We ran GGA-PBEsol on CuNaPRb in P21/m, monoclinic and found that its E_f is -0.3 eV/atom.
We ran GGA-PBEsol on Mn3Pd5 in P4/mmm, tetragonal (moments aligned ferromagnetically) and found that its volume is 14 A^3/atom.
We ran r²SCAN on Rb2CdGeSe4 in C2 and found that its calculated band-gap energy is 1.2 eV.
We ran SevenNet-0 (machine-learned potential) on BFe2 in I4/mcm, tetragonal (under biaxial strain of -1.2% in the (001) plane) and found that its volume is 9 A^3/atom. In experiments on unstrained BFe2 (I4/mcm), the volume is 9.24 Å³/atom (diffraction).